DFT results

compound & case & functional & EA [eV] & measured \\
\hline
(110)-oriented rock salt CaSe surface & slab thickness = 8.3 Å & PBE0@PBE & 1.80 & CaSe (Fm-3m): electron affinity 2.32 eV (temperature dependence of conductivity and thermionic emission) \\